First-principles data

| Crystal | Symmetry | System | Theory | Remark | Result | expt. |
|---|---|---|---|---|---|---|
| ZrSiO | P4/nmm | - | PBE | - | N(E) within ~0.4 eV of EF 0.201 states/eV per atom | - |
| orthorhombic germanium selenide | - | freestanding sheet, 2 monolayers | HSE06@PBE | - | calculated band-gap energy 1.45 eV | GeSe (Pnma): band gap = 1.26 eV (nanostructure, 4 layers, diffuse reflectance) |
| (111) diamond cubic silicon surface | Fd3̄m | 18.8 Å film with H-terminated surfaces | SCAN | - | calculated smallest direct gap 2.027 eV | bulk Si (Fd-3m): smallest direct gap = 3.48 eV |
| zinc blende ZnSe | F4̄3m | neutral point defect Vac_Zn, 32-atom supercell | PBE+D3 | doubtful: the moment doesn't fit the electron count, so bands are partly filled on this k-mesh | net magnetic moment of the simulation cell (spin only) 0.886 μ_B; largest local magnetic moment (spin contribution) 0.073 μ_B | - |
| MoSeTe | P-6m2 | neutral Mo vacancy (next to 6 Te), 24-atom cell, from the pure elements | PET-OMAD-S+D3(BJ) (machine-learned potential) | - | E_f 2.54 eV | - |
| α-KHF2 | I4/mcm | (100) surface, 11.2 Å film | r2SCAN | - | separation of the film's two opposite outermost atomic planes 9.889 angstrom; minimum nearest-neighbour distance 1.065 angstrom | - |
| Al₂O₃ (alumina) | R3m | point defect Zn_Al (6-fold site), substituted fraction x = 1/14 | r2SCAN+rVV10 | - | net magnetic moment of the simulation cell (spin only) 1 μ_B; largest local magnetic moment (spin contribution) 0.114 μ_B | - |
| ordered SrCd₀.₅Hg₀.₅ | Fm3̄m | - | MACE-MPA-0 (machine-learned potential) | - | mixing energy relative to SrCd and SrHg in the Pm3̄m structure 1.836 meV per atom | - |
| K₃Au₃Sb₂ | R3̄m | - | PET-MAD-S 1.6 (machine-learned potential) | - | heat of formation -0.55 eV/atom | - |
| SbSeI (antimony selenoiodide) | Pnma | - | PET-OMat-S+D3(BJ) (machine-learned potential) | - | heat of formation -0.48 eV/atom | formation enthalpy = -77.31 kJ/mol, or -0.2671 eV/atom (powder, 298 K, electromotive force) |
| (110) Li₂GaPTe surface | P4/mmm | 7.6 Å thick | PBE | doubtful | N(E) within ~0.2 eV of EF 0.347 states/eV per atom | - |
| PbSe (lead selenide) | Cmcm | freestanding sheet, 1 monolayer | PW91 | - | E_vac − E_CBM 3.24 eV | PbSe (Fm-3m): electron affinity = 4.2 eV |
| MgO | I4/mmm | N substituting for O, under -1.2% of biaxial strain in the (001) plane, 1 in 16 | SevenNet-l3i5 (machine-learned potential) | - | ΔE_sub 5.56 eV | - |
| (112̄0) B4 zinc oxide surface | - | 4.9 Å thick | LDA | - | valence band maximum below the vacuum level 6.46 eV | ZnO (P63mc): ionisation energy = 7.3 eV (n-type, photoelectric emission) |
| gamma-germanium nitride | Fd3̄m | - | PBEsol | - | a-axis lattice constant 8.231 angstrom | a = 8.213 Å (γ, spinel) |
| ecandrewsite (zinc metatitanate) | - | (0001) face, 13.8 Å thick | r2SCAN | - | E_vac − E_CBM 3.05 eV | - |
| ordered Hf₀.₂₅Ti₀.₇₅O₂ | Immm | - | MACE-MPA-0 (machine-learned potential) | - | volume 11.2 Å³/atom | - |
| PbF₂ (lead fluoride) | Fm3̄m | point defect Na_Pb, substituted fraction x = 1/8 | PBE | - | a-axis lattice constant 5.924 angstrom; mean dopant–neighbour distance over the 8 closest atoms 2.636 angstrom; atomic volume change ΔΩ/Ω0 -3.416 % | - |
| (112̄0) WC-type niobium nitride surface | - | 4.4 Å thick | PBEsol | - | work function φ 3.88 eV | NbN (phase not stated): work function = 3.92 eV |
| (001) FeB-type titanium monosilicide surface | Pnma | 7.5 Å thick | PET-MAD-S 1.6 (machine-learned potential) | - | surface formation energy 2.56 J/m2 | - |
| aurivilliusite (Hg₂OI) | - | freestanding sheet, 1 monolayer | vdW-DF-cx | doubtful: it includes the strain energy of another functional's geometry | heat of formation -0.22 eV/atom | - |
| IrCo₃Si₄ | R3 | neutral point defect Si_Ir, 32-atom supercell | r2SCAN | doubtful | net magnetic moment of the simulation cell (spin only) 0.956 μ_B | - |
| NaIO₂F₂ | Cmcm | - | HSE06 | - | calculated max. energy gap near EF 6.004 eV; calculated E_gap (HOMO-LUMO) 6.004 eV | - |
| CuPt-ordered In2PAs | R3m | (11-20) surface, 8.5 Å film | PW91 | - | E_vac − E_CBM 4.05 eV | - |
| C15 TaV2 | Fd-3m | neutral V vacancy, 24-atom cell, V-rich | WC | doubtful: it includes the strain energy of another functional's geometry | E_f 2.98 eV | - |
| Al₂CTe | R3m | neutral point defect Vac_Al (4-fold site), 28-atom supercell | LDA | doubtful: the moment doesn't fit the electron count, so bands are partly filled on this k-mesh | calculated E_gap (HOMO-LUMO) 0.000 eV | - |
| SnPbO₂ | P4/nmm | freestanding sheet, 3 monolayers | rev-vdW-DF2 | doubtful | E_vac − E_CBM 2.65 eV | - |
| 1T-hafnium disulfide | P3̄m1 | ε_biaxial = +3%, strain plane (0001) | LDA | - | calculated max. energy gap near EF 0.839 eV; calculated E_gap (HOMO-LUMO) 0.839 eV | unstrained HfS2 (1T layered, P-3m1): band gap = 2.0 eV |
| ordered In₀.₅Ga₀.₅Te₀.₅Se₀.₂₅S₀.₂₅ | - | freestanding sheet | PBE | - | E_vac − E_CBM 4.31 eV | - |
| MgZnO2 | P3m1 | (11-20) surface, 9.8 Å film | HSE06@PBE | - | calculated band-gap energy 3.87 eV | Mg0.5Zn0.5O (alloy): band gap = 4.5 eV (film) |
| L12 NbCo₃ | - | neutral point defect Co_Nb, 32-atom supercell | PBE | - | net magnetic moment of the simulation cell (spin only) 17.8 μ_B; largest local magnetic moment (spin contribution) 1.940 μ_B | - |
| CSi₇ | P4̄m2 | neutral point defect Vac_C, 32-atom supercell | GFN1-xTB (tight binding) | - | N(E) within ~0.4 eV of EF 0.173 states/eV per atom | - |